* Ti2TaNb (space group Pmm2), (1,1) superlattice: optB88-vdW (remark: doubtful: it includes the strain energy of another functional's geometry) heat of formation 0.05 eV atom⁻¹
* MoNi3 (space group P4/mmm): r2SCAN (remark: doubtful) atomic volume 11.8 Å³/atom; vs experiment: MoNi3 (Pmmn): volume = 11.90 Å³/atom (diffraction)
* Sc3AsS2 (space group Immm): r2SCAN DOS near EF (about ±0.4 eV) 0.450 states/eV per atom
* FeRuN4 (space group P2/m), (1,1) superlattice: LDA heat of formation -0.15 eV atom⁻¹